Simulation summary

crystal, symmetry, experimental value, theory, result
SrSn2Sb, P4/mmm, -, r2SCAN+rVV10, atomic volume 28 Å^3/atom
MnRh3Pt, P2_1/m, -, r2SCAN, magnitude of the Mn spin magnetic moment with spin-orbit coupling 3.76 μB
BCl3, P6_3/m, volume 26.21 Å³/atom (diffraction), r2SCAN+rVV10, atomic volume 25 Å^3/atom
CaCu4As3, P4/mmm, -, r2SCAN, average Ca Bader charge 1.43 e; average Cu Bader charge 0.19 e; average As Bader charge -0.74 e